According to DFT (PBE), ordered BaZr<sub>0.5</sub>Ti<sub>0.5</sub>O<sub>3</sub> (Fm-3m) has a computed E<sub>g</sub> (direct) of 2.270 eV. At the GLLB-SC level, In3GaSe2S2 (P3m1) (-3% biaxial strain in the (0001) plane) shows a computed E<sub>g</sub> (direct) of 1.990 eV. According to HSE06@PBE, a free-standing 2D crystal of ordered WS<sub>1.5</sub>Se<sub>0.5</sub> (+3% uniaxial strain along the shortest lattice vector, other dimensions fixed) has a computed E<sub>g</sub> (direct) of 2.289 eV. In the lab, BN (hexagonal (layered), P63/mmc) shows a smallest direct gap of 6.42 eV (film, 300 K, photocurrent excitation spectroscopy). According to r2SCANh, w-BN (P6<sub>3</sub>mc) has a computed E<sub>g</sub> (direct) of 9.842 eV. According to PBEsol0, Rb<sub>2</sub>MoO<sub>4</sub> (C2/m) (uniaxial strain ε = +0.75% along [100]) has a computed E<sub>g</sub> (direct) of 6.795 eV. Experimentally, LaScO3 (Pnma) has a band gap of 6.0 eV (onset of optical conductivity). At the vdW-DF-cx level, LaScO<sub>3</sub> (R-3c) shows a computed E<sub>g</sub> (direct) of 4.128 eV. At the rSCAN level, ordered LiTa<sub>0.5</sub>Nb<sub>0.5</sub>O<sub>3</sub> (R-3) shows a computed E<sub>g</sub> (direct) of 3.198 eV. At the PBE+D3 level, ordered In<sub>0.5</sub>Ga<sub>0.5</sub>AlO<sub>3</sub> (Cm) (uniaxial strain ε = -1% along [100]) shows a computed E<sub>g</sub> (direct) of 2.214 eV. Experimentally, ZnTe (F-43m) has a band gap of 2.26 eV (bulk). At the DFT (PBEsol) level, ZnTe (R3m) shows a computed E<sub>g</sub> (direct) of 1.251 eV. At the DFT (r2SCAN) level, ordered In<sub>0.75</sub>Ga<sub>0.25</sub>P<sub>0.5</sub>As<sub>0.5</sub> (Cm) (uniaxial strain ε = -0.5% along [010]) shows a computed E<sub>g</sub> (direct) of 0.624 eV. At the DFT (LDA) level, ordered In<sub>0.25</sub>Ga<sub>0.75</sub>Se<sub>0.75</sub>S<sub>0.25</sub> (P3m1) shows a computed E<sub>g</sub> (direct) of 0.550 eV. At the GW (G0W0@PBEsol) level, ordered Si<sub>0.5</sub>Ge<sub>0.5</sub> (Pmma) (pressure: 1.5 GPa) shows a computed E<sub>g</sub> (direct) of 1.022 eV. According to GW (G0W0@PBE), half-Heusler TaFeSb (uniaxial strain ε = +1.5% along [110]) has a computed E<sub>g</sub> (direct) of 0.977 eV. At the HSE06@PBE level, CsKAgInCl<sub>6</sub> (P4<sub>2</sub>/mmc) shows a computed E<sub>g</sub> (direct) of 2.005 eV. According to hybrid DFT (HSE06), TaVO<sub>5</sub> (P2/m) (pressure: 5 GPa) has a computed E<sub>g</sub> (direct) of 2.276 eV. At the HSE06@PBE level, CdHg<sub>5</sub>Te<sub>6</sub> (C2) shows a computed E<sub>g</sub> (direct) of 1.109 eV.